First-principles data

Hf3O8Sn (Immm) by r2SCAN+rVV10 -> computed lowest direct bandgap 3.325 eV
Pb2Zn3Se3Te2 (R3m), on the lattice of Cd2Zn3Se3Te2 by vdW-DF3-opt2 -> computed lowest direct bandgap 0.875 eV
3R-tungsten(IV) selenide, +0.5% equibiaxial strain in (0001) by vdW-DF2 -> computed lowest direct bandgap 1.235 eV [measured: unstrained WSe2 (2H, P63/mmc): smallest direct gap = 1.73 eV]
Li2Se4SiZn (I-4) by MS2 -> computed lowest direct bandgap 3.311 eV
Al3BN3P (P3m1) by HSE06 -> computed lowest direct bandgap 2.483 eV
K2Se3Sn (P-1), -0.5% equibiaxial strain in (001) by RS-DDH -> computed lowest direct bandgap 3.248 eV
delafossite silver gallate (R-3m), under uniaxial strain of -1% in the [0001] direction by TASK -> computed lowest direct bandgap 3.049 eV [measured: unstrained AgGaO2 (Pna21): band gap = 2.2 eV (powder)]
ordered CuGa0.5Al0.5O2 (P-3m1), P = 4 GPa by PBEsol -> computed lowest direct bandgap 2.232 eV
ordered NaSn0.5Ge0.5Cl3 (R3), under uniaxial strain of -1% in the [1-100] direction by HSE06 -> computed lowest direct bandgap 4.719 eV
Sr2AuO2Br (R-3m) by M08-HX -> computed lowest direct bandgap 6.208 eV
GeMgPb3Te5 (R3m) by PBEsol0 -> computed lowest direct bandgap 1.446 eV
1T-hafnium(IV) sulfide (P-3m1) by LDA (VWN) -> computed lowest direct bandgap 1.697 eV